DFT results

At the HSE06@PBE level, a sheet of BiInSe3 [C2/m] (2 layers) shows a theoretical direct gap E_g,dir of 0.905 eV.
Measurements on MoO3 (orthorhombic alpha-MoO3, Pnma) find a smallest direct gap of 3.2 eV (nanostructure, diffuse reflectance spectroscopy). According to vdW-DF-cx, an isolated sheet of MoO3-II [P2_1/m] (1L) has a theoretical direct gap E_g,dir of 2.363 eV.
As measured, bulk Bi2Te3 (R-3m) has a smallest direct gap of 0.18 eV. At the HSE06@PBE level, a sheet of Bi2Te3 [R-3m] (1 layer) shows a theoretical direct gap E_g,dir of 1.812 eV.
At the LAK level, orthorhombic Ag2SO4 shows a theoretical direct gap E_g,dir of 1.920 eV.
Experimentally, bulk PbI2 (hexagonal, P-3m1) has a band gap of 2.32 eV (298 K). At the LDA level, the (001) surface of PbI2 [P4_2/mnm] (7.1 Å thick film) shows a theoretical direct gap E_g,dir of 1.537 eV.
According to HSE06, a (110) surface slab of AlP (with a thickness of about 10 Å) has a theoretical direct gap E_g,dir of 2.006 eV.
In experiments on SnS (Pnma), the smallest direct gap is 1.3 eV (orthorhombic, bulk). At the rev-vdW-DF2 level, α-SnS (remark: doubtful: the k-points may have missed a band edge, or a crossing of bands) shows a theoretical direct gap E_g,dir of 1.098 eV.
Experimentally, bulk PbSe (rocksalt, Fm-3m) has a smallest direct gap of 0.29 eV (300 K). At the PBE level, the (110) surface of rocksalt PbSe [Fm-3m] (11.0 Å thick film) shows a theoretical direct gap E_g,dir of 0.223 eV.
According to HSE06@PBE, an isolated sheet of In2SeS [P-3m1] (3 monolayers) has a theoretical direct gap E_g,dir of 1.635 eV.
As measured, bulk RbCl (NaCl structure, Fm-3m) has a band gap of 8.35 eV. At the PBE0@PBE level, the (001) surface of B1 RbCl (19.6 Å thick film) shows a theoretical direct gap E_g,dir of 6.840 eV.
At the PBE0@PBE level, the (110) surface of Na2BrCl [P4/mmm] (11.5 Å film) shows a theoretical direct gap E_g,dir of 6.616 eV.
In experiments on Ga2O3 (R-3c), the smallest direct gap is 5.3 eV (α (corundum)). At the PBE level, α-Ga2O3 [R-3c] shows a theoretical direct gap E_g,dir of 2.985 eV.
Experiment gives bulk CdTe (F-43m) a band gap of 1.56 eV (0 K). At the PBE level, the (110) surface of zinc-blende CdTe [F-43m] (9.2 Å film) shows a theoretical direct gap E_g,dir of 1.655 eV.
At the HSE06@PBE level, a (001) surface slab of ZnF2 (approx. thickness 8 Å, Mg instead of the outermost Zn) shows a theoretical direct gap E_g,dir of 6.937 eV.
At the HSE06@PBE level, the (11-20) surface of Cd2MgSeTe2 [P3m1] (4.5 Å thick film) shows a theoretical direct gap E_g,dir of 2.893 eV.
Experiment gives bulk GaS (hexagonal, P63/mmc) a smallest direct gap of 3.05 eV. According to PBE+D3(BJ), an isolated sheet of hexagonal GaS (3 monolayers) has a theoretical direct gap E_g,dir of 2.021 eV.
According to HSE06@PBE, the (010) surface of Cs6InAs3 [P2_1/m] (6.5 Å thick film) has a theoretical direct gap E_g,dir of 0.743 eV.
In experiments on bulk ZrO2 (monoclinic, P21/c), the smallest direct gap is 5.3 eV (electron energy loss spectroscopy). According to HSE06@PBE, the (100) surface of ZrO2 [Pca21] (5.3 Å film) (remark: doubtful: the cells may differ in a second way, such as a distortion that only some of them made, so their differences needn't come from the stated change) has a theoretical direct gap E_g,dir of 5.628 eV.
Experimentally, BN (hexagonal (h-BN), P63/mmc) has a smallest direct gap of 6.45 eV (film, doped, 300 K, photocurrent excitation spectroscopy). According to HSE06@PBE, cubic BN has a theoretical direct gap E_g,dir of 10.55 eV.
According to HSE06@PBE, the (11-20) surface of NaLiCl2 [R-3m] (7.5 Å thick film) has a theoretical direct gap E_g,dir of 6.057 eV.
According to HSE06@PBE, the (110) surface of zinc-blende SnC [F-43m] (5.4 Å film, hydrogen-capped) has a theoretical direct gap E_g,dir of 3.293 eV.
As measured, MgSiN2 (Pna21) has a smallest direct gap of 6.35 eV (film, optical transmittance). At the HSE06@PBE level, the (110) surface of chalcopyrite MgSiN2 [I-42d] (9.8 Å thick film) shows a theoretical direct gap E_g,dir of 4.057 eV.
At the HSEsol level, IrCoSi2 [P2_1] (remark: doubtful: the gap is so narrow that the bands may be crossed or inverted) shows a theoretical direct gap E_g,dir of 0.356 eV.
According to HSE06@PBE, the (11-20) surface of CsRbH2 [R-3m] (8.8 Å film) has a theoretical direct gap E_g,dir of 2.993 eV.